Calculated properties

r²SCAN predicts that the (411) surface of MgPt8 (space group I4/mmm) has a surface energy γ of 1.85 J/m^2.
Boltzmann equation in r2SCAN gives scandium tellurate (Sc₂TeO₆) (space group P321, no. 150) a fraction of the phonon thermal conductivity carried by interband tunneling at room temperature (r2SCAN BTE) of 7.41 %, a lattice thermal conductivity anisotropy ratio κ_max/κ_min at room temperature (BTE, r2SCAN) of 1.14, a lowest directional κ_L at room temperature (r2SCAN) of 6.90 W/m-K, an average frequency-normalised phonon linewidth at room temperature (Boltzmann transport, r2SCAN) of 1.31 % and a lattice thermal conductivity (κ_xx + κ_yy + κ_zz)/3 at room temperature (r2SCAN, BTE) of 7.22 W/m-K.
r2SCANh gives the calcium cadmium oxide CaCdO₂ (space group P4/mmm, no. 123) a formation energy from the elements of -2.25 eV per atom.
Boltzmann equation in r2SCAN gives beryllium telluride (BeTe) (space group F4̄3m, no. 216) a fraction of the phonon thermal conductivity carried by interband tunneling at room temperature (r2SCAN BTE) of 0.23 %, a lattice thermal conductivity anisotropy ratio κ_max/κ_min at room temperature (BTE, r2SCAN) of 1.00, a lattice thermal conductivity along the least conductive direction at room temperature (BTE, r2SCAN) of 77.62 W/m-K, an average frequency-normalised phonon linewidth at room temperature (Boltzmann transport, r2SCAN) of 0.23 % and a r²SCAN-calculated mean κ_ph at room temperature of 77.6 W/m-K.
Boltzmann equation in the hybrid HSE06 predicts that chalcopyrite CuBS₂ has an off-diagonal share of the lattice thermal conductivity at room temperature in an HSE06 BTE calculation of 2.17 %, a ratio of maximum to minimum directional lattice thermal conductivity at room temperature from the Boltzmann transport equation with HSE06 of 1.18, a smallest principal value of the HSE06 BTE lattice thermal conductivity tensor at room temperature of 10.24 W/m-K, a mean relative phonon linewidth at room temperature (BTE, HSE06) of 1.78 % and a κ_l,avg (HSE06, T = 300 K) of 10.84 W/m-K.
As measured, Yb2Zn17 (R-3m) has a volume of 16.38 Å³/atom (diffraction). r²SCAN gives Yb2Zn17 (space group R-3m) a cell volume per atom of 15.6 Å³ per atom.
r2SCAN+rVV10 gives the (102) surface of BaAgSF (space group P4/nmm) a surface energy γ of 0.62 J/m^2.
Eliashberg theory (on r2SCAN's linear response, with PBEsol's spin-orbit correction) predicts that the calcium osmium silicide CaOsSi₂ (space group P2₁/m, no. 11) has an electron–phonon coupling constant times mean square phonon energy (r2SCAN, including any spin–orbit correction) of 272 meV² and a logarithmic average phonon frequency ω_log in r2SCAN, including any spin-orbit correction of 16.4 meV.
Boltzmann equation in r2SCAN+rVV10 predicts that Y4Te7 (space group P-42m) has a fraction of the phonon thermal conductivity carried by interband tunneling at room temperature (r2SCAN BTE) of 6.30 % and an average frequency-normalised phonon linewidth at room temperature (Boltzmann transport, r2SCAN) of 1.09 %.
r2SCAN+rVV10 gives the lanthanum zinc telluride La₄ZnTe₃ (space group Cmmm, no. 65) a cell volume per atom of 33.0 Å³ per atom.
When Mg2V2O7 (triclinic, P-1) is measured, the formation enthalpy is -2835.9 kJ/mol (298 K). HSE06 gives alpha-magnesium pyrovanadate a formation energy from the elements of -2.64 eV per atom.
r2SCAN+rVV10, quasi-harmonic to first order gives intermetallic Ca₅Al₂Bi₆ (space group Pbam, no. 55) a mean α_L (r²SCAN, 300–1000 K) of 16.5 10⁻⁶/K, a r2SCAN thermal pressure coefficient at room temperature of 1.80 MPa/K, a mode-averaged Grüneisen parameter at room temperature calculated with the r²SCAN functional of 1.38 and a r2SCAN-calculated average linear thermal expansivity at room temperature of 16.0 10⁻⁶/K.
Boltzmann equation in r2SCAN gives BiZrO4 (space group P-1) a fraction of the phonon thermal conductivity carried by interband tunneling at room temperature (r2SCAN BTE) of 23.44 %, a lattice thermal conductivity anisotropy ratio κ_max/κ_min at room temperature (BTE, r2SCAN) of 1.18, a lattice thermal conductivity along the least conductive direction at room temperature (BTE, r2SCAN) of 2.14 W/m-K, an average frequency-normalised phonon linewidth at room temperature (Boltzmann transport, r2SCAN) of 3.16 %, a lattice thermal conductivity (κ_xx + κ_yy + κ_zz)/3 at room temperature (r2SCAN, BTE) of 2.35 W/m-K and an isotropically averaged lattice contribution to the thermal conductivity for a crystallite size of 20 nm at room temperature (DFT, r2SCAN) of 1.5 W/m-K.
r²SCAN predicts that the silver indium tin sulfide AgInSnS₄ (space group P4₁22, no. 91) has a compression modulus of 71 GPa.
r²SCAN predicts that the (310) surface plane of intermetallic CsPtHg₃ (space group Pm3̄m, no. 221) has a work function Φ of 3.16 eV.
AMSET without the carriers' screening of phonons (r2SCAN's bands fitted to HSE06's, with spin-orbit coupling) predicts that the lanthanum copper antimonide La₃Cu₃Sb₄ (space group I4̄3d, no. 220) has a relative contribution of polar optical phonons to electron scattering in the pure crystal at 600 K of 98 %, an AMSET peak σS² along the most favourable axis divided by σS² along the least favourable axis at equal n-type doping and 600 K of 1.0, a maximum n-type power factor along the best axis at 600 K (AMSET) of 38.5 μW/(cm K²), an electrical conductivity σ calculated with AMSET for 10¹⁹ cm⁻³ electron doping at 600 K of 364 S/cm and an electron drift mobility μ computed using AMSET at a carrier density of 10¹⁹ cm⁻³ and 600 K of 225 cm2/V·s.